NbNiCo2 (space group P4/mmm) was studied in PET-OMat-S (machine-learned potential), where its E_f equals -0.2 eV per atom.
Within DFT (r2SCAN), Hf2Ti2PdCu (space group Cmmm, no. 65) (-3.6% (001) biaxial strain) is found to have an a-axis lattice constant of 4.185 Å, a cell length b of 10.75 Å, a unit-cell edge length c of 4.481 Å, a theoretical density of 10.26 g/cm³, a mean nearest-neighbour distance of 2.709 Å and a distance from copper to the closest atom in its first coordination shell of 2.692 Å.
Within vdW-DF2, molybdenum diselenide (MoSe2) (space group C2/m, no. 12) (+0.75% (100) biaxial strain) is found to have an elastic strain energy of 1.141 meV atom⁻¹ and an average in-plane stress (σ_xx + σ_yy)/2 (tensile > 0) of 1.116 GPa.
Ti4SnC2Se (space group P-6m2) was studied in DFT (LDA), where its average DOS within approximately ±0.2 eV of the Fermi level equals 0.459 states/eV per atom.
Ti2Rh (space group I4/mmm) was studied in DFT (LDA), where its average DOS within approximately ±0.2 eV of the Fermi level equals 0.455 states/eV per atom and its average Fermi velocity equals 4.362 10⁵ m/s.
NaLaNb2O6 (space group P4/mmm, no. 123) was studied in MACE-MPA-0 (machine-learned potential), where its lowest zone-center optical phonon frequency (negative if imaginary) equals -104.7 cm-1.
Within MGGAC, TaPdTe4 (space group Cm, no. 8) (-1% (100) biaxial strain) is found to have a computed band gap E_g of 0.0 eV.
Within vdW-DF-cx, MoAlOF2 (space group P4/mmm) (on the lattice of MoInOF2) (remark: doubtful) is found to have a largest on-site spin moment of 0.000 μ_B.
Experimentally, LiO2Cl (P42/ncm) has a volume of 14.35 Å³/atom (293 K, diffraction). Within rev-vdW-DF2, LiO2Cl (space group Cmcm, no. 63) is found to have an atomic volume of 14 Å^3/atom.
Within mTASK, Cd3HgSe4 (space group Pmm2, no. 25) is found to have a CBM effective mass of 0.12 m_e.
GaSe2 (space group P1, no. 1) (+2.4% uniaxial deformation along [100]) was studied in DFT-PBEsol, where its CBM effective mass equals 0.16 m_e.
KLiSeO4 (space group I-4m2) was studied in hybrid DFT (HSE06) (remark: doubtful: it includes the strain energy of another functional's geometry), where its E_f equals -0.6 eV per atom.
Ti2W3Ni (space group C2, no. 5) (under 6 GPa pressure) was studied in v2-sregTM, where its average DOS within approximately ±0.2 eV of the Fermi level equals 0.900 states/eV per atom.
Within DFT-PBEsol, SnSi2 (space group Imma, no. 74) is found to have an average DOS within approximately ±0.2 eV of the Fermi level of 0.427 states/eV per atom.
Na2AlScTe4 (space group P2/m) was studied in PET-OMat-S (machine-learned potential), where its E_f equals -0.9 eV per atom.
Within hybrid DFT (HSE06), CdHg4S5 (space group I-4) is found to have a computed E_g (direct) of 0.718 eV.
Within MACE-MPA-0 (machine-learned potential), KZn4P3 (space group R-3m, no. 166) is found to have a shear modulus (VRH average) of 22.75 GPa, an isotropic Young's modulus in the Voigt–Reuss–Hill (VRH) scheme of 58.34 GPa, a C11 of 98.84 GPa, a C12 of 41.71 GPa, a C13 of 23.48 GPa and a C33 of 53.19 GPa.
Within WC, Ag3Pd3Sn2 (space group R3m, no. 160) (shear strain of +4.5% between the [0001] and [1-100] directions) is found to have an average DOS within approximately ±0.2 eV of the Fermi level of 0.328 states/eV per atom, an elastic strain energy of 3.067 meV atom⁻¹ and a τ of 1.275 GPa.
Al4P2AsSb (space group P3m1, no. 156) was studied in PET-OMat-S (machine-learned potential), where its lowest zone-center optical phonon frequency (negative if imaginary) equals 50.95 cm-1.
Nb3Ru5Ni4 (space group Pmmm, no. 47) was studied in hybrid DFT (HSE06), where its atomic volume equals 13 Å^3/atom.
Within hybrid DFT (HSE06), TiAgCuAl (space group F-43m, no. 216) (at the lattice parameters of ScAgCuAl) is found to have an average DOS within approximately ±0.2 eV of the Fermi level of 0.396 states/eV per atom and an average Fermi velocity of 5.831 10⁵ m/s.
PbGe9 (space group I-4m2) was studied in DFT-PBEsol, where its E_f equals 0.1 eV per atom.
Sc3Cd2In (space group P4/mmm) was studied in DFT (r2SCAN), where its atomic volume equals 22 Å^3/atom.
Within hybrid DFT (HSE06), Cs2RbFeF6 (space group I4/m, no. 87) (in the ferromagnetic phase) is found to have a largest on-site spin moment of 4.344 μ_B.
VPd3 (space group P6_3/mmc, no. 194) (+1.5% (0001) biaxial strain) was studied in DFT-PBEsol, where its lattice strain Δd/d_0 of the (0001) planes equals -1.141 %.
Within PET-MAD-S 1.6 (machine-learned potential), AgAu4InSn2 (space group Pmm2, no. 25) (remark: doubtful: it relaxed to a cell whose proportions differ from the given one's by over 8%) is found to have an atomic volume of 21 Å^3/atom.
Y3Ni4As4 (space group Immm) was studied in DFT (r2SCAN), where its atomic volume equals 17 Å^3/atom.
GeBiSe3 (space group R-3, no. 148) was studied in PET-OMAD-S+D3(BJ) (machine-learned potential) (remark: without LO-TO splitting), where its highest Γ-point phonon frequency equals 307 cm-1.
TaTiAlMo5 (space group I4mm, no. 107) was studied in DFT-PBEsol, where its atomic volume equals 16 Å^3/atom.
Within HSE06+D3(BJ), tetrafluorobenzene (C6H2F4) (space group P2_1/c, no. 14) (under 8 GPa pressure) is found to have a computed E_g (direct) of 5.195 eV.
Within DFT-PBEsol, LiIrGe2O6 (space group R3) is found to have an atomic volume of 10 Å^3/atom.
Within HSE06+D3(BJ), C8H6F3NO (space group P-1, no. 2) is found to have a lowest zone-center optical phonon frequency (negative if imaginary) of 32.32 cm-1.